DFT results

Calculations on Pt$_4$B$_3$ [#8] with DFT (PBE) yield a bulk elastic modulus of 194 GPa.
With DFT (r2SCAN), we obtain for WReOs$_2$B$_2$ [#156] a bulk elastic modulus of 371 GPa.
With DFT (r2SCAN), we obtain for ScIrInAl$_4$ [#123] a bulk elastic modulus of 109 GPa.
With DFT (r2SCAN), we obtain for LaLuAl$_2$O$_6$ [#31] a bulk elastic modulus of 204 GPa.
With DFT (r2SCAN), we obtain for Ba$_3$CeAcO$_6$ [#156] a bulk elastic modulus of 84 GPa.
With DFT (r2SCAN), we obtain for MoBeP [#62] a bulk elastic modulus of 197 GPa.
Calculations on EuPdSi [#109] with DFT (r2SCAN) yield a bulk elastic modulus of 83 GPa.
Calculations on EuCo2As2 [I4/mmm] with DFT (r2SCAN) yield a bulk elastic modulus of 86 GPa. As measured, it has a bulk modulus of 48 GPa (powder, synchrotron XRD in a diamond anvil cell).
With r2SCAN+rVV10, we obtain for RbNaB$_2$O$_4$ [#11] a bulk elastic modulus of 44 GPa.
With DFT (r2SCAN), we obtain for EuTaO2N [Pmma] a bulk elastic modulus of 205 GPa.
Calculations on Ir$_3$Pt$_2$Cu$_3$ [#187] with DFT (r2SCAN) yield a bulk elastic modulus of 260 GPa.
Calculations on Cs4SrSn3Se9 [R3] with DFT (r2SCAN) yield a bulk elastic modulus of 17 GPa.
Calculations on Gd2Cu2In [P4/mbm] with DFT (r2SCAN) yield a bulk elastic modulus of 75 GPa.
Calculations on aluminum monoxycarbide [#33] with DFT (r2SCAN) yield a bulk elastic modulus of 165 GPa.
With r2SCAN+rVV10, we obtain for NaH$_2$IO$_5$ [#2] a bulk elastic modulus of 37 GPa.
With DFT (PBE), we obtain for WIr3 [Pm-3m] a bulk elastic modulus of 349 GPa.
With r2SCAN+rVV10, we obtain for RbAg$_3$Te$_2$ [#2] a bulk elastic modulus of 31 GPa.
With DFT (r2SCAN), we obtain for WRe$_2$B [#62] (treated as non-magnetic) a bulk elastic modulus of 373 GPa.
Calculations on β-YbAlB$_4$ with DFT (r2SCAN) yield a bulk elastic modulus of 175 GPa.
Calculations on MgAgAs-type YAuPb with DFT (r2SCAN) yield a bulk elastic modulus of 80 GPa.
With DFT (r2SCAN), we obtain for GdAgAu [#107] a bulk elastic modulus of 91 GPa.
Calculations on Cs2TlAgF6 [Fm-3m] with r2SCAN+rVV10 yield a bulk elastic modulus of 53 GPa.
With DFT (r2SCAN), we obtain for CaLuAu$_2$Si$_2$ [#187] (treated as non-magnetic) a bulk elastic modulus of 81 GPa.
With DFT (PBE), we obtain for TiCuGe [#62] a bulk elastic modulus of 136 GPa.
With r2SCAN+rVV10, we obtain for Ba$_2$AgBi [#225] a bulk elastic modulus of 31 GPa.
With DFT (r2SCAN), we obtain for B2 ZrZn a bulk elastic modulus of 115 GPa.
Calculations on GdNiB$_4$ [#65] with DFT (r2SCAN) yield a bulk elastic modulus of 197 GPa.
With r2SCAN+rVV10, we obtain for Rb$_2$Tl$_8$S$_5$ [#1] a bulk elastic modulus of 20 GPa.
With r2SCAN+rVV10, we obtain for bismuth zinc oxyborate [#113] a bulk elastic modulus of 131 GPa.
Calculations on YNi$_2$Ga [#194] with DFT (r2SCAN) yield a bulk elastic modulus of 102 GPa.
With DFT (r2SCAN), we obtain for ScWBe$_2$B$_2$ [#164] a bulk elastic modulus of 191 GPa.
With DFT (r2SCAN), we obtain for Co4YGdB4 [#123] a bulk elastic modulus of 153 GPa.